DFT results

With r²SCAN, we obtain for lanthanum dititanate (La2Ti2O7) in C2/m a formation energy of -3.6 eV/atom.

Calculations on VPt3Se2Te6 in P3m1 with r2SCAN+SOC yield a net spin moment of 0.1 μB per atom.

Calculations on Sr2AuBiO6 in C2/m (+1.6% biaxial strain in the (010) plane) with HISS yield a calculated bandgap energy of 3.6 eV.

With HSE06+BSE, we obtain for CaCs2Cl2I2 in I4/mmm (uniaxial [100] strain of +3%) a real part of the complex refractive index at 589 nm with excitonic effects of 1.918.

With WC, we obtain for HgZn3SeTe2S in Pm (remark: doubtful: it includes the strain energy of another functional's geometry) an E_mix (ref. HgZn3SeTe3 and HgZn3SeS3, both Pmm2) of 15.61 meV per atom.

Calculations on Pd4Si in Cmmm with r²SCAN yield a mean atomic volume of 15 Å³/atom.

With HSE, we obtain for sphalerite zinc telluride a calculated minimum direct band gap of 2.154 eV. In experiments on ZnTe (F-43m), the band gap is 2.26 eV.

Calculations on Hf2Pb in Cmcm (on the lattice of Ti2Pb) with MACE-MPA-0 (machine-learned potential) (remark: without LO-TO splitting) yield a highest-frequency Γ mode without LO–TO splitting of 188 1/cm.

Calculations on Al2Ni3Ti in P4/mmm with PET-OMat-S (machine-learned potential) yield a bulk modulus B of 155 GPa.

With DFT-LDA, we obtain for TiAuIn in F-43m a me* of 0.57 mₑ.

Calculations on LaAg2GaS4 in I-4 with r2SCAN+D3(BJ)-ATM yield a hole eff. mass (directional harmonic avg.) of 1.661 mₑ.

With optPBE-vdW, we obtain for cuprous chromite (CuCrO2) in Cmcm (uniaxial [100] strain of +3%) a mean atomic volume of 11 Å³/atom. Experiment gives unstrained CuCrO2 (R-3m) a volume of 10.91 Å³/atom (diffraction).

Calculations on zirconium trisulfide (ZrS3) in P2_1/m (+2% strain along [100], no Poisson relaxation) with PET-OMat-S+D3(BJ) (machine-learned potential) (remark: without LO-TO splitting) yield a highest-frequency Γ mode without LO–TO splitting of 516 1/cm. As measured, unstrained ZrS3 (P21/m) has a highest zone-centre phonon of 530 cm⁻¹ (Raman).

With r²SCAN, we obtain for Au3Ge in Pm-3m a formation energy of 0.2 eV/atom.

With r2SCAN+rVV10, we obtain for In3Sc2YN6 in P3m1 a mean atomic volume of 12 Å³/atom.

Calculations on N in P63/mmc (+3% uniaxial strain along [11-20]) with HSE06+D3 (remark: doubtful: two programs disagree under rev-vdW-DF2) yield a lattice parameter c of 7.380 Å. Measurements on unstrained N2 (hcp, P63/mmc) find a = 4.04, c = 6.6 Å (40 K).

With r2SCAN-L, we obtain for Al2RhCu in P4/mmm a density of electronic states g(E) within roughly 0.4 eV on either side of the Fermi level of 0.369 states/eV per atom.

With LAK, we obtain for AlGe2Sb in I-42d (+1.6% biaxial strain in the (001) plane, other dimensions held) a calculated bandgap energy of 0.3 eV.

Calculations on Mo2SrO4 in I4_1/amd with rSCAN (remark: doubtful: it includes the strain energy of another functional's geometry) yield a formation energy of -2.2 eV/atom.

With PET-OMAD-S (machine-learned potential), we obtain for ordered K0.5Rb0.5Te0.5Se0.5 in P3m1 (remark: without LO-TO splitting) a highest-frequency Γ mode without LO–TO splitting of 167 1/cm.

Calculations on magnesium orthogermanate (Mg2GeO4) in Imma (at 8 GPa) with r²SCAN yield a lowest zone-center optical phonon frequency (negative if imaginary) of 164.4 1/cm, a mean electronic dielectric constant ε∞ of 3.137 and a directionally averaged long-wavelength refractive index of 1.771. Measurements on Mg2GeO4 (spinel, Fd-3m) at ambient pressure find a refractive index of 1.768 (at 589 nm).

With optB88-vdW, we obtain for ordered Mg2Pd3Sb0.5As0.5 in C2/m a density of electronic states g(E) within roughly 0.4 eV on either side of the Fermi level of 0.348 states/eV per atom.

Calculations on In3AlP3Bi in Cm with r2SCAN+D3(BJ) yield a formation energy of -0.3 eV/atom.

Calculations on β-vanadium pentoxide with TASK yield a calculated bandgap energy of 2.1 eV. Experimentally, V2O5 (Pmmn) has a band gap of 2.4 eV.